formula	symmetry	system	functional	remark	result	observed
Ti<sub>2</sub>CSn MAX phase	P6<sub>3</sub>/mmc	Ge<sub>Sn</sub>, 1 in every 8, with +1.6% equibiaxial strain parallel to (0001) in the ordered crystal's frame	MACE-MPA-0 (machine-learned potential)	-	substitution energy -0.19 eV	-
rhombohedral GaBP<sub>2</sub>	R3m	+1% in-plane biaxial strain, (0001)-oriented (pseudocubic {111})	DFT-LDA	-	calculated largest spacing between adjacent energy levels near the Fermi level 0.501 eV; calculated energy separation between the highest filled and lowest empty states 0.501 eV	-
orthorhombic FeCoNiPt	Imm2	-	PET-OMat-S (machine-learned potential)	-	G<sub>VRH</sub> 69.17 GPa; Hill-averaged Young's modulus 183.1 GPa; largest normal-mode wavenumber at the simulation cell's Brillouin-zone center 249.6 cm⁻¹; mixing enthalpy with respect to P4mm FeCoNi<sub>2</sub> and P4mm FeCoPt<sub>2</sub> -27.09 meV per atom	-
(1 0 0)-oriented orthorhombic titanium orthosilicate surface	Cmmm	d<sub>slab</sub> = 12.6 Å	TPSS	-	calculated minimum vertical band gap 1.423 eV	-
Ga2AlAs3	P63mc	Zn substituting for Ga (site 2 of 2), 1 in 12	DFT-LDA	doubtful: it includes the strain energy of another functional's geometry	substitution energy 0.75 eV	-
Ni<sub>3</sub>Ga	-	slab model of the (111) surface, with a thickness of about 8 Å	RPBE	-	workfunction 4.41 eV	-
Hf2ZrS3	R32	-	GGA-PBE	-	mixing enthalpy with respect to P-6m2 HfS and P-6m2 ZrS 0.731 meV per atom	-
Heusler LuCu<sub>2</sub>In	Fm-3m	-	GGA-PBEsol	-	atomic volume 16.8 A^3/atom	volume 17.24 Å³/atom (diffraction)
1T-hafnium disulfide	P-3m1	freestanding sheet, 3-layer stack	GGA-PBE	-	calculated band-gap energy 1.07 eV	bulk HfS2 (1T layered, P-3m1): band gap 2.0 eV
(0 0 1)-oriented tetragonal TaNb<sub>2</sub>C<sub>3</sub> surface	I4/mmm	d<sub>slab</sub> = 6.7 Å	DFT-LDA	-	density of states N(E) averaged over approximately E<sub>F</sub> ± 0.2 eV 0.398 states/eV per atom	-
tetragonal K<sub>3</sub>Ta<sub>2</sub>NbO<sub>9</sub>	P4/mmm	F<sub>O</sub> (site 2 of 4), 1/36 substitution	r²SCAN+D3(BJ)	-	substitution energy -0.71 eV	-
tetragonal TiVO<sub>4</sub>	I-4m2	-	GGA-PBEsol	-	density of states N(E) averaged over approximately E<sub>F</sub> ± 0.2 eV 0.542 states/eV per atom; spin polarization near the Fermi level 92.83 %; largest atomic spin magnetic moment 0.958 μ_B	-